DFT results

Crystal	Symmetry	System	Functional	Remark	Formation energy from the elements [eV per atom]	experiment
Pt4Al3In3	Cm	-	r²SCAN	-	-0.80	-
VNb2HfC4	I4/mmm	-	HSE	doubtful: it includes the strain energy of another functional's geometry	-0.66	-
Ag3Pt2ScHf2	Amm2	-	GGA-PBEsol	-	-0.60	-
CoMoGe	Pnma	-	GGA-PBEsol	-	-0.22	-
PdCo4Mn	P2/m	-	r²SCAN	-	-0.03	-
Ni2TaTe3	P21/m	-	HSE06+D3(BJ)	doubtful: it includes the strain energy of another functional's geometry	-0.41	-
CuHfGe2	P4/nmm	-	GGA-PBEsol	-	-0.48	-
Sc6AsS5	C2/m	-	r²SCAN	-	-2.07	-
Ta2VO6	C2/m	-	r2SCAN+rVV10	-	-2.90	-
BiSnAg	I4mm	-	r2SCAN+D3(BJ)-ATM	-	0.16	-
PtNi5Co10	Immm	-	N12	doubtful: it includes the strain energy of another functional's geometry	0.00	-
Pd2Te2SeS	P3m1	two-dimensional (2D) nanosheet, 1 layer thick	r²SCAN	doubtful: it includes the strain energy of another functional's geometry	-0.24	-
Mn3Si2	R-3m	-	r²SCAN	-	-0.15	-
CoCuSn4	P4/mmm	-	OFR2	doubtful: it includes the strain energy of another functional's geometry	-0.01	-
AuRb2Cl	R-3m	-	HSE	-	-1.13	-
GaNi5Ir2	Fmmm	-	vdW-DF2	doubtful: it includes the strain energy of another functional's geometry	0.07	-
GaNiFe2	I4/mmm	-	GGA-PBEsol	-	-0.18	-
InPt2Np2	P4/mbm	-	r²SCAN	doubtful: it includes the strain energy of another functional's geometry	-0.90	-
Ta2CaSrN2O4	Pm	-	AM05	-	-2.53	-
FeOsP2	Pmc21	-	MS-B86bl	-	-0.35	-
CoCr2	I4/mmm	-	MACE-MPA-0 (machine-learned potential)	-	0.11	-
PtNiCo8Ir4	C2	-	r²SCAN	-	0.03	-
In3CuAgAu	C2/m	-	vdW-DF-cx	doubtful: it includes the strain energy of another functional's geometry	0.00	-
RhIrTi4	P4/mmm	-	optB88-vdW	doubtful: it includes the strain energy of another functional's geometry	-0.72	-
RbI3	Pnma	-	GGA-PBEsol	-	-1.02	formation enthalpy -0.8976 eV/atom (298.15 K, National Bureau of Standards evaluation of solid-state cell and decomposition-pressure data)
Pb3Zn2Pt6Sb	Pm	-	GGA-PBEsol	-	-0.28	-
kermesite (Sb2OS2)	-	two-dimensional (2D) nanosheet, 1 layer thick	BLYP+D3	doubtful: it includes the strain energy of another functional's geometry	-0.48	-
Cr4W3V	P4/mmm	-	SevenNet-l3i5 (machine-learned potential)	-	-0.06	-
In12C2PN3	P1	-	PET-MAD-S 1.6 (machine-learned potential)	-	0.32	-
CaP4	P21/c	-	HSE	-	-0.56	-
Sn3Pb4S7	R3m	-	optB88-vdW	-	-0.69	-
Ca2Pd2In	C2/c	-	BEEF-vdW	-	-0.71	-